DFT results

| formula | symmetry | system | method | remark | average volume per atom [Å^3/atom] | lab value |
|---|---|---|---|---|---|---|
| CuSc2O | R3m | - | LDA+U | - | 13.8 | - |
| GeSi4 | I-4m2 | at 1 GPa | SCAN | - | 20.3 | - |
| Cs2PbCl2At2 | I4/mmm | at a pressure of 1.5 GPa | BEEF-vdW | - | 44.5 | - |
| MgCd5S6 | Cm | - | BEEF-vdW | - | 26.0 | - |
| YFI2 | P63/mmc | (11-20) biaxial strain, ε = -3% | r2SCAN+D3(BJ) | - | 26.9 | - |
| Ag5Cu3 | P4/mmm | - | r2SCAN+D4 | - | 14.9 | - |
| Hg3SnS2Te2 | P3m1 | at a pressure of 6 GPa | r2SCAN+SOC | - | 28.3 | - |
| cubic perovskite SrFeO3 | Pm-3m | uniaxial strain ∥ [001]: +3% | HISS | - | 11.3 | - |
| Hf2N2S | P-3m1 | at a pressure of 8 GPa | CHGNet 0.3.0 (machine-learned potential) | - | 13.6 | - |
| tetragonal SrC2 | I4/mmm | -2.4% biaxial strain in the (110) plane | HSE06 | - | 18.4 | unstrained SrC2 (I4/mmm): volume 19.09 Å³/atom (diffraction) |
| scheelite ScVO4 | - | (001) biaxial strain, ε = +1.5% | r2SCAN | - | 10.6 | unstrained ScVO4 (I41/amd): volume 11.79 Å³/atom (296 K, diffraction) |
| Ru4S3OCl4 | P3m1 | - | BEEF-vdW | doubtful: it relaxed to a cell whose proportions differ from the given one's by over 8% | 20.1 | - |
| Ag2In3 | P-3m1 | - | AM05 | - | 22.3 | - |
| TiRh5 | Cmmm | uniaxial strain ∥ [001]: +1% | PBEsol | - | 13.7 | - |
| hexagonal CdSe | - | (10-10) biaxial strain, ε = +2% | Stillinger-Weber (force field) | - | 28.4 | unstrained CdSe (P63mc): volume 28.05 Å³/atom (diffraction) |
| body-centered cubic W | - | uniaxial strain ∥ [111]: -0.5% | PET-OMat-S (machine-learned potential) | - | 16.1 | unstrained W (Im-3m): volume 15.85 Å³/atom (diffraction) |